First-principles data

Q: What does GGA-PBE give for Co2Cr3MnC4 (Cmcm)?
A: The volume is 8.8 Å³/atom.

Task: estimate the PET-OMat-S (machine-learned potential) result for MgZn7O8 (Pm) (-0.8% biaxial strain in the (010) plane).
Answer: volume 12.3 Å³/atom

Q: What does SevenNet-0 (machine-learned potential) give for LaVO3 (Pnma)?
A: The volume is 12.7 Å³/atom.
Experiment gives LaVO3 (Pnma) a volume of 12.11 Å³/atom (diffraction).

Q: What does GGA-PBE give for Sr2ZrSnO6 (Fm-3m)?
A: The volume is 14.4 Å³/atom.

Task: estimate the r²SCAN result for ε-FeSi (P213).
Answer: volume 10.7 Å³/atom

Task: estimate the SevenNet-l3i5+D3(BJ) (machine-learned potential) result for Sr3HfTiO7 (I4mm).
Answer: volume 13.9 Å³/atom

Task: estimate the PBEsol+D3 result for ordered InAs0.75Sb0.25 (Amm2) ((001) plane strained biaxially by -1.5%).
Answer: volume 29.3 Å³/atom

Task: estimate the r²SCAN result for stannite Ag2ZnSiS4.
Answer: volume 20.7 Å³/atom

Q: What does PW91 give for CsLaTi2S6 (P-6m2)?
A: The volume is 22.7 Å³/atom.

Q: What does PET-OMat-S (machine-learned potential) give for Sn2SSe (R-3m) (-0.5% biaxial strain in the (11-20) plane)?
A: The volume is 26.2 Å³/atom.

Task: estimate the PET-OMat-S (machine-learned potential) result for W2TeO9 (Cmmm) (-3.6% uniaxial strain along [001]).
Answer: volume 14.9 Å³/atom

Q: What does rev-vdW-DF2 give for PbSc4Te7 (P-3m1)?
A: The volume is 30.6 Å³/atom.

Q: What does SevenNet-l3i5 (machine-learned potential) give for rhombohedral BiAlO3?
A: The volume is 11.3 Å³/atom.

Q: What does GGA-PBEsol give for ordered BaZr0.5Ti0.5O3 (P4/mmm) ((001) plane strained biaxially by -3%)?
A: The volume is 13.2 Å³/atom.

Q: What does LDA give for cubic perovskite PbSnO3 (Pm-3m)?
A: The volume is 13.4 Å³/atom.
As measured, PbSnO3 (Fd-3m) has a volume of 15.39 Å³/atom (diffraction).

Q: What does GGA-PBE give for Na2SiMoO6 (R-3)?
A: The volume is 10.2 Å³/atom.

Q: What does GGA-PBEsol give for AgCu2Ti (F-43m)?
A: The volume is 13.9 Å³/atom.

Q: What does GGA-PBEsol give for beta-Si3N4 ((0001) plane strained biaxially by +2.25%)?
A: The volume is 10.9 Å³/atom.
Measurements on unstrained Si3N4 (P63/m) find a volume of 10.39 Å³/atom (200 K, diffraction).

Q: What does r²SCAN give for CsAgCl2 (P-3m1)?
A: The volume is 29.6 Å³/atom.
In the lab, CsAgCl2 (Cmcm) shows a volume of 29.84 Å³/atom (diffraction).

Q: What does MACE-MPA-0 (machine-learned potential) give for ordered Zr0.5Ti0.5Ge (Pmma) ((001) plane strained biaxially by +1%) (remark: doubtful)?
A: The volume is 18.0 Å³/atom.

Task: estimate the rev-vdW-DF2 result for TiPt4Te6Se4 (P3m1).
Answer: volume 23.7 Å³/atom

Q: What does GFN1-xTB (tight binding) give for CuAu-ordered GaP0.5As0.5 ((001) plane strained biaxially by +1%)?
A: The volume is 23.4 Å³/atom.

Task: estimate the PET-OMat-S (machine-learned potential) result for PtPdNi2Ge4 (Pm) ((001) plane strained biaxially by -2%).
Answer: volume 15.1 Å³/atom

Q: What does GGA-PBEsol give for KSr2AsI2 (P-6m2)?
A: The volume is 37.0 Å³/atom.

Task: estimate the r²SCAN result for FeInO3 (R32).
Answer: volume 11.4 Å³/atom
In experiments on FeInO3 (P63/mmc), the volume is 11.67 Å³/atom (296 K, diffraction).

Q: What does GGA-PBE give for K4PbO4 (P-1) (pressure: 1.5 GPa)?
A: The volume is 21.3 Å³/atom.
Experiment gives K4PbO4 (P-1) at ambient pressure a volume of 20.79 Å³/atom (diffraction).

Task: estimate the LDA result for Pb3ZrNb2O9 (Pm).
Answer: volume 13.3 Å³/atom

Q: What does GGA-PBEsol give for YVO3 (Imma) (+2% [010] uniaxial strain)?
A: The volume is 11.1 Å³/atom.
Measurements on unstrained YVO3 (Pnma) find a volume of 11.14 Å³/atom (diffraction).

Q: What does PBE+D3(BJ) give for GeSiCSn (P3m1)?
A: The volume is 18.6 Å³/atom.

Task: estimate the r²SCAN result for defect chalcopyrite ZnIn2Te4 (pressure: 6 GPa).
Answer: volume 29.7 Å³/atom

Q: What does r2SCAN+D3(BJ) give for MgZnNBr (R3m) (pressure: 1.5 GPa)?
A: The volume is 14.5 Å³/atom.

Task: estimate the vdW-DF2 result for InGaAlN3 (Cc).
Answer: volume 13.5 Å³/atom